| Formula | Space group | Case | Theory | Remark | Conduction band minimum below the vacuum level [eV] | experimental value |
|---|---|---|---|---|---|---|
| alpha-quartz silica | P3_221 | (0001) surface plane, film 12.7 angstroms in thickness | PBEsol | - | 4.60 | SiO2 (amorphous): electron affinity = 0.9 eV (298 K) |
| ordered Si0.5Ge0.5 | R-3m | (10-10) surface plane, hydrogen-terminated film, 5.7 Å thick | HSE06@PBE | - | 3.02 | - |
| cotunnite (lead chloride) | Pnma | (010) surface plane, film 4.5 angstroms in thickness | LDA | - | 4.35 | - |
| Bi2InSbSe3Te3 | - | neutral antimony-on-bismuth antisite (Sb_Bi) (next to 4 Se and 2 Te) in a sheet, 20 atoms per supercell | PBE+D3 | - | 4.73 | - |
| rubidium hexafluorosilicate (Rb2SiF6) | Fm-3m | (110) surface plane, film 12.2 angstroms in thickness | PBE | - | 1.52 | - |
| tungsten ditelluride (WTe2) | - | substitutional molybdenum impurity at the tungsten site (Mo_W) in a sheet, site fraction 1/12 | HSEsol | - | 3.63 | - |
| α-Sn | Fd-3m | (001) surface, 5.0 Å film, hydrogen-capped | LDA | - | 4.11 | - |
| In4Te2SeS | - | sheet | PBEsol | doubtful | 4.22 | - |
| MoSSe | P6_3mc | two-dimensional (2D) nanosheet, 3L | PBE0@PBE | doubtful | 2.95 | - |
| scandium yttrium nitride (ScYN2) | - | (11-20)-oriented film, ca. 8 Å thick | PBE | - | 1.32 | - |
| scandium indium nitride (Sc2InN3) | Immm | (010) surface plane, film 4.6 angstroms in thickness | HSE06 | - | 1.99 | - |
| calcium lead iodide (CaPb3I8) | P-3m1 | two-dimensional (2D) nanosheet, 2L | HSE06@PBE | - | 3.38 | - |
| Al2PAs | R3m | (11-20) surface, 7.9 Å film | rSCAN | - | 4.36 | - |
| CuPt-ordered GaAs0.5Sb0.5 | - | (11-20) surface plane, film 8.3 angstroms in thickness | PBE | - | 3.74 | - |
| orthorhombic AgCl2Cs | - | (001) surface plane, film 11.6 angstroms in thickness | HSE06@PBE | - | 2.46 | - |
| ordered GeS0.5Se0.5 | P2_1/m | two-dimensional (2D) nanosheet, 2L | HSE06@PBE | - | 3.33 | - |
| sodium selenide (Na2Se) | - | (110)-oriented film, thickness of about 10 Å, with substitution of the outermost Na by Ag | PBEsol | - | 5.08 | - |
| sinoite (disilicon dinitride oxide) | - | (010) surface plane, film 11.0 angstroms in thickness | PBE0@PBE | - | 2.55 | - |
| ilmenite-type zinc metastannate | R-3 | (0001) surface plane, film 4.8 angstroms in thickness | PBEsol | - | 4.60 | - |
| rocksalt lithium bromide | - | (001) surface plane, film 16.2 angstroms in thickness | LDA | - | 1.77 | - |
| α-germanium selenide | - | two-dimensional (2D) nanosheet, 4L | LDA | - | 3.99 | GeSe (Pnma): electron affinity = 4.27 eV (ionisation energy less the band gap) |
| fluorite cadmium fluoride | - | (111) surface plane, film 15.8 angstroms in thickness | PBEsol | - | 5.42 | CdF2 (fluorite, Fm-3m): electron affinity = 4 eV (single crystal, photoemission yield) |
| monoclinic hafnium oxide | P2_1/c | (001) surface plane, film 5.2 angstroms in thickness | PW91 | - | 2.67 | HfO2 (phase not stated): electron affinity = 2.5 eV |
| anatase titanium dioxide | - | (110) surface plane, film 6.7 angstroms in thickness | WC | - | 4.36 | TiO2 (anatase, I41/amd): electron affinity = 4.1 eV (conduction band minimum relative to vacuum) |
| ordered Ge0.875Si0.125 | C2/m | (001) surface plane, hydrogen-terminated film, 8.0 Å thick | r2SCAN | - | 3.22 | - |
| ordered GeS0.2Te0.8 | Cm | (010) surface plane, film 4.1 angstroms in thickness | LDA | - | 4.25 | - |
| rock-salt PbS | Fm-3m | (001) surface, 14.6 Å film | LDA | - | 3.86 | PbS (Fm-3m): electron affinity = 4.6 eV (300 K) |
| wurtzite aluminum arsenide | P6_3mc | (10-10) surface plane, film 10.5 angstroms in thickness | PBE | - | 3.77 | AlAs (zincblende, F-43m): electron affinity = 3.5 eV (298 K) |
| HfSSe | P3m1 | two-dimensional (2D) nanosheet, 4L | LDA | doubtful | 5.20 | - |
| cadmium hafnium chloride (CdHfCl6) | R3 | two-dimensional (2D) nanosheet, 1 ML | LDA | - | 4.62 | - |
| Mg2ZnO3 | - | (10-10) film, about 10 Å thick ({211} on the underlying cubic axes) | PBE+D3 | - | 3.99 | - |
| WMoS4 | - | Se substituting for S (next to 1 Mo and 2 W) in a sheet, 1 in 24 | r2SCAN | doubtful | 4.19 | - |